Simulation summary

formula; space group; method; result; experiment
magnesium diiodide; Ibam; HSE06; "computed smallest direct band-gap energy Eg,dir 5.19 eV; density 2.89 g/cc"; MgI2 (P-3m1): density = 4.4 g/cm³
HfAs2S2; R-3m; HSE06; computed smallest direct band-gap energy Eg,dir 1.44 eV; -
Nb₂HgTl₄O₈; C2/m; HSE06; "computed smallest direct band-gap energy Eg,dir 3.24 eV; density 6.50 g/cc"; -
gallium sesquitelluride; Cc; HSE06; computed smallest direct band-gap energy Eg,dir 1.52 eV; -
Bi₂Sr₂O₇; Imma; HSE06; computed smallest direct band-gap energy Eg,dir 1.80 eV; -
Sc2Ti3O9; C2/c; HSE06; computed smallest direct band-gap energy Eg,dir 4.45 eV; -
CsAgCdTeSe; Pnma; HSE06+D3; "computed smallest direct band-gap energy Eg,dir 1.06 eV; computed band-gap energy (incl. SOC) 0.94 eV; density 6.43 g/cc; energy relative to competing phases 23 meV atom⁻¹"; -
AlSi2C4P; I-42m; HSE06; "computed smallest direct band-gap energy Eg,dir 2.22 eV; density 3.25 g/cc; energy relative to competing phases 129 meV atom⁻¹"; -
AuCe₂P₂O; P1̄; HSE06; computed smallest direct band-gap energy Eg,dir 0.63 eV; -
Mo4BS8Cl3; P-6; HSE06; computed smallest direct band-gap energy Eg,dir 2.17 eV; -
Hf₂PbBaS₆; P2₁/m; HSEsol; "computed smallest direct band-gap energy Eg,dir 1.79 eV; density 6.39 g/cc"; -
InSbSe₃; Pnma; HSE06; "computed smallest direct band-gap energy Eg,dir 1.79 eV; computed band-gap energy (incl. SOC) 1.55 eV"; band gap = 0.92 eV (optical measurement)